Computed values

PBEsol gives post-perovskite iron(III) oxide (-2.4% biaxial strain in the (001) plane) a computed band gap of 0.00 eV. In the lab, Fe2O3 (α) shows a band gap of 2.1 eV (approximate, n-type).
PBEsol gives Dy<sub>2</sub>Pd<sub>3</sub>ZnSi<sub>4</sub> in P-4m2, No. 115 a density of 8.117 g/cm³, a mean distance to the nearest neighbour of 2.546 Å, a lattice constant a of 4.069 Å, a lattice constant c of 10.15 Å and a mean distance from the Dy site to its 16 nearest neighbours of 3.183 Å.
HSE06+D3 gives AgTaI<sub>6</sub> in C2/m, No. 12 (on the lattice of NaTaI6) a computed smallest direct gap of 1.085 eV.
r²SCAN predicts that IrRu8 in I4/mmm has a formation energy of 0.08 eV/atom.
r²SCAN predicts that Sb<sub>2</sub>O<sub>2</sub>Te in I4/mmm, No. 139 has a formation energy of -0.77 eV/atom.
LDA predicts that Fe<sub>3</sub>RhNi<sub>8</sub> in C2/m, No. 12 has a computed band gap of 0.00 eV.
HSE06 predicts that chalcopyrite CdSiAs2 in I-42d (+2% uniaxial strain along [001], other dimensions held) has a computed band gap of 1.36 eV. Experimentally, unstrained CdSiAs2 (I-42d) has a band gap of 1.6 eV.
PET-MAD-S 1.6 (machine-learned potential) gives TiAu4 in I4/m a formation energy of -0.29 eV/atom.
r²SCAN gives AgCu<sub>2</sub>PTe<sub>4</sub> in Aem2, No. 39 a density of states within about 0.4 eV of the Fermi level of 0.459 states/eV per atom and an energy relative to the I-42m order of 62.66 meV/atom.
PBEsol gives Ni<sub>3</sub>Ag<sub>2</sub>PtCu<sub>9</sub> in Cm, No. 8 a volume of 12.3 Å³/atom.
HISS gives Ca<sub>4</sub>Ir<sub>2</sub>Rh<sub>2</sub>AlGa in C2, No. 5 a computed band gap of 0.00 eV.
PBEsol+DMFT predicts that Pt<sub>3</sub>Ni<sub>5</sub> in R-3m, No. 166 (at 2.5 GPa) has a largest lasting moment of a d shell in the paramagnet of 0.460 μB, a largest instantaneous moment of a d shell of 1.060 μB and a mass enhancement of the quasiparticles of 2.301.
r²SCAN+rVV10 predicts that CdPtAu<sub>6</sub> in I4/mmm, No. 139 has a density of states within about 0.2 eV of the Fermi level of 0.299 states/eV per atom.
HSE06 gives MgK<sub>2</sub>SnS<sub>4</sub> in P-42m, No. 111 a computed smallest direct gap of 2.643 eV and a hole mass (harmonic mean over directions) of 1.721 m_e.
r²SCAN gives ordered Sn<sub>0.375</sub>Ge<sub>0.3125</sub>Si<sub>0.3125</sub> in P3m1, No. 156 a formation energy of 0.12 eV/atom.
WC gives WAgCoCu in F-43m, No. 216 (remark: doubtful) a net magnetic moment of 0.21 μB/atom.